Ba1 O6 Sr1 Ti2 (P4/mmm, no. 123) by HSE03 -> theoretical energy band gap 3.00 eV [experiment: Ba1 O6 Sr1 Ti2 (alloy, Pm-3m): band gap 3.46 eV (film, optical absorption edge)]
Mo (Im-3m, no. 229) by SCAN -> theoretical energy band gap 0.00 eV [experiment: band gap 0 eV (a metal, no gap)]
Ga1 P3 Sc2 (P-6m2, no. 187) by r2SCAN -> theoretical energy band gap 0.00 eV
RbNbSe3 (Amm2) by PBE -> theoretical energy band gap 0.00 eV
As1 Ga1 In1 P1 (P1, no. 1) by HSE03 -> theoretical energy band gap 0.79 eV
La1 Mn3 Si2 (P6/mmm, no. 191), on the lattice of LaOs3Si2 by PBEsol -> theoretical energy band gap 0.00 eV
SrZrN2 (R-3m) by GLLB-SC -> theoretical energy band gap 1.68 eV
rock-salt LiBr (Fm-3m) by GW (G₀W₀@LDA) -> theoretical energy band gap 7.28 eV [experiment: optical gap 7.2 eV (lowest absorption peak)]
Nb1 O4 Sc1 (P-4m2, no. 115) by HSE06 -> theoretical energy band gap 3.29 eV [experiment: Nb1 O4 Sc1 (P2/c): optical gap 4.8 eV (from a fit with excitons, not a Tauc plot, at room temperature, by diffuse reflectance, on a powder)]
zinc-blende AlN by HSE06 -> theoretical energy band gap 4.57 eV [experiment: band gap 5.34 eV (zincblende)]
hexagonal TiB2, at 16 GPa by PBE -> theoretical energy band gap 0.00 eV [experiment: TiB2 (P6/mmm) at ambient pressure: band gap 0 eV (a metal, no gap)]
Bi2VAsO8 (I-4), -0.8% biaxial strain in the (110) plane by PBEsol -> theoretical energy band gap 2.37 eV